## TaMnFeSn in No. 216
r²SCAN results
volume: 14.1 Å³/atom

## FeCo₆Pd₂ in No. 12
r²SCAN results
volume: 12.0 Å³/atom

## avogadrite (KBF₄) in No. 62
HSE06 results
volume: 14.3 Å³/atom
expt.: volume 13.97 Å³/atom (diffraction)

## BaMoF₆ in No. 166
r²SCAN results
volume: 14.9 Å³/atom